Simulation summary

Task: estimate the PBE result for C5Hf2NbTi2 (R3m) ((0001) in-plane biaxial strain of +0.75%).
Answer: atomic volume 11.5 Å^3/atom

Q: What does PBEsol give for Al2Ga2GeO8 (Cm) (under uniaxial strain of -1% in the [001] direction)?
A: The atomic volume is 10.4 Å^3/atom.

Q: What does r²SCAN give for C3Si5 (Pm) (under 3 GPa pressure)?
A: The atomic volume is 11.4 Å^3/atom.

When SnO2 (P42/mnm) is measured, the volume is 11.92 Å³/atom (diffraction).
Q: What does r²SCAN give for SnO2 (P3221)?
A: The atomic volume is 16.7 Å^3/atom.

Q: What does EAM (force field) give for FeNi9Pt2 (Cmmm)?
A: The atomic volume is 11.2 Å^3/atom.

Q: What does rSCAN give for PbNaO2 (P4/mmm)?
A: The atomic volume is 13.7 Å^3/atom.

Task: estimate the PBE result for Pt4Ge3Si3 (P-6m2) (+2% uniaxial strain along [11-20]).
Answer: atomic volume 17.4 Å^3/atom

Task: estimate the PBE result for Hf3Cr2In3 (P63/mcm).
Answer: atomic volume 20.0 Å^3/atom

Experimentally, unstrained MgO3Si (Pbca) has a volume of 10.40 Å³/atom (diffraction).
Task: estimate the PBE result for LiNbO3-type MgO3Si (under uniaxial strain of +1.5% in the [0001] direction).
Answer: atomic volume 8.7 Å^3/atom

Task: estimate the PBE+D3(BJ) result for SiTe2 (Ibam).
Answer: atomic volume 31.9 Å^3/atom

Task: estimate the MACE-MPA-0 (machine-learned potential) result for Ag5Ba2LaO6 (C2/m).
Answer: atomic volume 17.6 Å^3/atom

Task: estimate the rigid-ion Morse (force field) result for Ba2O6SnTi (P4/mmm) (under 8 GPa pressure).
Answer: atomic volume 12.8 Å^3/atom

Q: What does PBE+D3 give for Be3La2P4 (P-6m2)?
A: The atomic volume is 21.8 Å^3/atom.

Q: What does PBE give for N2TaW (Pmm2)?
A: The atomic volume is 10.6 Å^3/atom.

Task: estimate the PBEsol result for GeNb2O8Ta (Pmm2) (under 2 GPa pressure).
Answer: atomic volume 10.4 Å^3/atom

In experiments on CrSi (P213), the volume is 12.33 Å³/atom (diffraction).
Task: estimate the AM05 result for CrSi (F-43m).
Answer: atomic volume 19.6 Å^3/atom